At the DFT-PBE level, HfSiN2O (space group Cm, no. 8) (remark: doubtful) shows a hole conductivity effective mass (directional harmonic mean) of 1.457 mₑ.
According to DFT-PBE, Hf6Mn16GeSi6 (space group R3m, no. 160) has a volume of 13.5 Å3/atom.
According to DFT (r2SCAN), HfTi4C2N3 (space group R3m, no. 160) (+1% biaxial strain in the (0001) plane, other dimensions held) has a mean NN distance of 2.168 Å, a shortest Ti nearest-neighbour distance of 2.140 Å and a maximum first-shell bond length around titanium of 2.207 Å.
At the DFT-PBEsol level, Mn2FeTe3 (space group R-3c, no. 167) (-1.5% biaxial strain in the (0001) plane) shows a density of electronic states g(E) within roughly 0.4 eV on either side of the Fermi level of 1.130 states/eV per atom, a spin polarisation in the vicinity of the Fermi level of -39.28 %, a maximum atom-resolved spin moment of 2.826 μ_B and a half-trace of the in-plane stress tensor (compression negative) of -1.952 GPa.
At the DFT (r2SCAN) level, KMgNiO6I (space group P312, no. 149) (+3.6% biaxial strain in the (0001) plane) shows a me* of 0.67 mₑ.
At the DFT-PBEsol level, PdIr (space group R-3m, no. 166) shows a density of electronic states g(E) within roughly 0.2 eV on either side of the Fermi level of 1.242 states/eV per atom and an avg. Fermi velocity vF of 4.055 10⁵ m/s.
According to DFT-PBE, Dy2V12AlSn11 (space group P-6m2, no. 187) has an enthalpy of formation of -0.22 eV atom⁻¹.
According to PET-OMat-S (machine-learned potential), TaNbN2 (space group P-6m2, no. 187) has a volume of 11.0 Å3/atom.
Experimentally, BiCuSeO (P4/nmm) has a band gap of 0.8 eV (ZrSiCuAs type, approximate). According to hybrid DFT (HSE06), BiCuSeO (space group P4/nmm) has a computed bandgap energy of 1.07 eV.
As measured, unstrained Ag (P63/mmc) has a volume of 17.81 Å³/atom (diffraction). According to PET-OMat-S (machine-learned potential), hcp Ag (space group P63/mmc) (+1.5% biaxial strain in the (0001) plane) has a volume of 18.1 Å3/atom.
At the HSE06@PBE level, Ge3Si3N8 (space group C2) (-3% uniaxial strain along [001], other dimensions held) shows a computed bandgap energy of 4.71 eV.
At the HSE06@PBE level, a two-dimensional structure of Sb2SeTe2 (remark: doubtful: the step to a band edge, which was taken from another method's bands, may not hold here) shows a computed bandgap energy of 1.21 eV.
At the DFT-PBE level, Ta4Ge3 (space group C2/m, no. 12) shows a first-shell ⟨d⟩ at the Ta site of 2.906 Å.
At the rev-vdW-DF2 level, AuTlI4 (space group P2_1/c, no. 14) (+1% biaxial strain in the (001) plane) shows a maximum first-shell bond length around iodine of 2.698 Å.
At the Stillinger-Weber (force field) level, a two-dimensional structure of WTe2 (-1.6% uniaxial strain in its plane, at right angles to a shortest lattice vector) (remark: without LO-TO splitting) shows a maximum zone-center phonon frequency (no LO-TO splitting) of 264 cm-1.
Experimentally, unstrained PtMn (P4/mmm) has an ordered moment of 4.3 μB (for Mn, neutron diffraction). At the DFT-PBEsol level, CuAu-I-type PtMn (+1% biaxial strain in the (110) plane) (remark: not the ground state) shows a density of electronic states g(E) within roughly 0.2 eV on either side of the Fermi level of 0.614 states/eV per atom, an avg. Fermi velocity vF of 4.885 10⁵ m/s, a spin polarisation in the vicinity of the Fermi level of -5.14 %, a maximum atom-resolved spin moment of 3.636 μ_B, an E_strained − E_unstrained of 2.141 meV per atom and a half-trace of the in-plane stress tensor (compression negative) of 2.490 GPa.
According to rSCAN, Cd8SSe4Te3 (space group P3m1, no. 156) (remark: doubtful: it includes the strain energy of another functional's geometry) has an enthalpy of formation of -0.65 eV atom⁻¹.
At the GW (G0W0@PBE) level, BaPbSn2S4 (space group C2/m) (+1.5% biaxial strain in the (010) plane) shows a computed bandgap energy of 1.34 eV.
Experiment gives Pd (Fm-3m) a bulk modulus of 182 GPa (293 K). At the DFT (LDA) level, Pd (space group Fm-3m) shows a bulk modulus K of 235 GPa.
Measurements on ZnS (phase not stated) find a static permittivity of 8.3 (300 K). At the r2SCAN+D4 level, 4H-ZnS shows a static k value of 8.3.
According to DFT (LDA), TiNbAl6 (space group C2/m, no. 12) has a density of electronic states g(E) within roughly 0.2 eV on either side of the Fermi level of 0.325 states/eV per atom.
According to DFT-PBEsol, CsKHCl (space group P4mm, no. 99) has a unit-cell edge length a of 4.363 Å, a c lattice constant of 6.909 Å, a crystal density of 2.632 g cm⁻³, a mean NN distance of 2.885 Å, a shortest H nearest-neighbour distance of 2.655 Å and a maximum first-shell bond length around hydrogen of 2.655 Å.
At the DFT-PBEsol level, Y4Sc3AlN8 (space group P2/m) shows a crystal density of 5.268 g cm⁻³, a mean NN distance of 2.276 Å, a unit-cell edge length a of 5.669 Å, a lattice parameter b of 3.272 Å, a c lattice constant of 10.85 Å and a lattice angle β of the conventional cell of 99.50 degrees.
According to HSE06@PBE, a two-dimensional structure of ZrPtS2Se2 (+3% uniaxial strain in its plane, at right angles to a shortest lattice vector, other dimensions held) has a computed bandgap energy of 1.23 eV.